{"compound": "zircon-type cerium(IV) orthosilicate", "method": "r2SCAN", "formation energy [eV per atom]": -3.39, "experiment": "formation enthalpy -1972 kJ/mol (powder, 298 K, oxide melt solution calorimetry)"}
{"compound": "AgCdGaSe3", "space_group": "Cc", "method": "r2SCAN", "formation energy [eV per atom]": -0.59}
{"compound": "SnPt2STe2Se3", "space_group": "Cm", "method": "MS1", "remark": "doubtful: it includes the strain energy of another functional's geometry", "formation energy [eV per atom]": -0.34}
{"compound": "Sc2Pd9Te", "space_group": "P4/mmm", "method": "SevenNet-0 (machine-learned potential)", "formation energy [eV per atom]": -0.67}